Simulation summary

formula; space group; case; theory; remark; result; measured
Nb8C3N5; Pmmm; +0.5% biaxial strain in the (001) plane; PET-MAD-S 1.6 (machine-learned potential); -; "energy relative to the unstrained cell 0.729 meV/atom; mean in-plane stress, positive in tension 2.064 GPa"; -
TaWS2Se2; P3m1; -0.75% uniaxial strain along [11-20]; optB88-vdW; -; density of states within about 0.2 eV of the Fermi level 0.433 states/eV per atom; -
HfN; P-6m2; -; GGA-PBEsol; -; "longitudinal speed of sound in a polycrystal 5.750 km/s; transverse speed of sound in a polycrystal 3.284 km/s; elastic Debye temperature 478.2 K"; HfN (NaCl type, Fm-3m): Debye temperature = 291 K (298 K, diffraction, X-ray Debye-Waller factors)
Pb3Si3N8; Pm; -; WC; -; formation energy -0.05 eV/atom; -
hexagonal ILi; -; ε_biax = +2.4% in the (0001) plane; GGA-PBE; -; strain normal to the (0001) plane -2.097 %; -
Co2Nb; Fd-3m; -; GGA-PBEsol; -; "density 9.573 g/cm³; mean distance to the nearest neighbour 2.482 Å; lattice constant a 6.638 Å; mean distance from the Co site to its 6 nearest neighbours 2.347 Å"; a = 6.773 Å (C15, 298 K)
NaSn2; Fmmm; -; GGA-PBE; -; volume 29.0 Å³/atom; NaSn2 (C2/m): volume = 28.91 Å³/atom (150 K, diffraction)
Cs2AgSbBr6 double perovskite; Fm-3m; -; r²SCAN; -; volume 35.5 Å³/atom; -
CdI2-type FeI2; -; -; rev-vdW-DF2; -; volume 30.4 Å³/atom; -
hexagonal InNi2; -; -; GGA-PBE; doubtful: the average over energy may be far from the value at the Fermi level itself, and can even change the other way; density of states within about 0.2 eV of the Fermi level 0.660 states/eV per atom; -
Hg2MgSTe2; Imm2; +2% uniaxial strain along [100], other dimensions held; GGA-PBEsol; without LO-TO splitting; highest zone-center phonon 300 cm-1; -
S2V; P-3m1; -; GGA-PBE; -; calculated band gap 0.00 eV; -